compound; space group; system; theory; result; lab value
TaVN2; P-6; +1% biaxial strain in the (0001) plane; GGA-PBE; "a 5.141 Å; unit-cell edge length c 5.661 Å; density ρ 9.993 g/cm^3; average nearest-neighbour interatomic distance 2.006 Å; shortest bond length from V to its first coordination sphere 1.936 Å; longest V–X distance (X = first-shell neighbor) 2.126 Å"; -
RbCuTiN2; P-4m2; -; r²SCAN; "a 3.587 Å; unit-cell edge length c 6.504 Å; density ρ 4.464 g/cm^3; average nearest-neighbour interatomic distance 2.203 Å; shortest bond length from Rb to its first coordination sphere 2.932 Å; longest Rb–X distance (X = first-shell neighbor) 3.587 Å"; -
PbSnAs2; R3m; -; PBE+D3(BJ); "a 4.178 Å; unit-cell edge length c 26.80 Å; density ρ 5.852 g/cm^3; average nearest-neighbour interatomic distance 2.668 Å"; -
Ge2N2O; Cmc21; -1.2% biaxial strain in the (100) plane; GGA-PBE; "a 9.509 Å; b-axis length 5.779 Å; unit-cell edge length c 5.131 Å; density ρ 4.459 g/cm^3; average nearest-neighbour interatomic distance 1.814 Å; shortest bond length from O to its first coordination sphere 1.793 Å"; Ge2N2O (Cmc21): a = 9.312, b = 5.755, c = 5.105 Å (diffraction, on the paper's own axes)
SnSiGe2; R3m; -; GGA-PBE; "a 4.172 Å; unit-cell edge length c 20.53 Å; density ρ 4.701 g/cm^3; average nearest-neighbour interatomic distance 2.489 Å; shortest bond length from Si to its first coordination sphere 2.414 Å; longest Si–X distance (X = first-shell neighbor) 2.518 Å"; -
La4O3S3; P2/m; at 1.5 GPa; GGA-PBEsol; "a 6.614 Å; b-axis length 3.882 Å; unit-cell edge length c 8.125 Å; density ρ 5.617 g/cm^3; average nearest-neighbour interatomic distance 2.534 Å; shortest bond length from S to its first coordination sphere 2.686 Å"; -
LiAgGa2S4; I-42m; +2.4% biaxial strain in the (001) plane; GGA-PBEsol; "a 5.368 Å; unit-cell edge length c 11.41 Å; density ρ 3.865 g/cm^3; average nearest-neighbour interatomic distance 2.343 Å; shortest bond length from Ga to its first coordination sphere 2.310 Å; longest Ga–X distance (X = first-shell neighbor) 2.310 Å"; -
rock-salt ScAs; Fm-3m; -; GGA-PBE; "a 5.489 Å; density ρ 4.814 g/cm^3; average nearest-neighbour interatomic distance 2.745 Å"; a = 5.49 Å (rock-salt)
V2Se5; I4/mmm; at 3 GPa; GGA-PBEsol; "a 6.367 Å; unit-cell edge length c 10.82 Å; density ρ 3.762 g/cm^3; average nearest-neighbour interatomic distance 2.262 Å; shortest bond length from Se to its first coordination sphere 2.203 Å; longest Se–X distance (X = first-shell neighbor) 2.306 Å"; -
LuCr5Al7; Imm2; -; GGA-PBE; "a 5.048 Å; b-axis length 8.723 Å; unit-cell edge length c 8.819 Å"; -
Mo9PtNiCu; P4mm; -; GGA-PBEsol; "a 3.872 Å; unit-cell edge length c 11.59 Å; density ρ 11.29 g/cm^3; average nearest-neighbour interatomic distance 2.709 Å"; -
BaHfTi2O7; Imma; -; r²SCAN; "a 6.894 Å; b-axis length 7.394 Å; unit-cell edge length c 10.63 Å; density ρ 6.416 g/cm^3; average nearest-neighbour interatomic distance 2.017 Å"; -
NiPtAg2Cu4; P4/mmm; +1.2% biaxial strain in the (001) plane; GGA-PBEsol; "a 4.316 Å; unit-cell edge length c 11.22 Å; density ρ 11.50 g/cm^3; average nearest-neighbour interatomic distance 2.559 Å; shortest bond length from Pt to its first coordination sphere 2.593 Å; longest Pt–X distance (X = first-shell neighbor) 3.052 Å"; -
HfSi2N4; Pm; -2% uniaxial strain along [010]; LDA; "a 7.721 Å; b-axis length 2.983 Å; unit-cell edge length c 7.790 Å; density ρ 5.892 g/cm^3; average nearest-neighbour interatomic distance 1.776 Å; shortest bond length from Si to its first coordination sphere 1.698 Å"; -
brookite (TiO2); -; -; GGA-PBE; "a 5.179 Å; b-axis length 9.264 Å; unit-cell edge length c 5.505 Å; density ρ 4.017 g/cm^3; average nearest-neighbour interatomic distance 1.888 Å; shortest bond length from O to its first coordination sphere 1.867 Å"; a = 5.145, b = 9.184, c = 5.447 Å (diffraction, on the paper's own axes), density = 4.17 g/cm³ (brookite, theoretical density)
Y5Co15C4; P4/mmm; -; GGA-PBE; "a 3.903 Å; unit-cell edge length c 19.35 Å"; -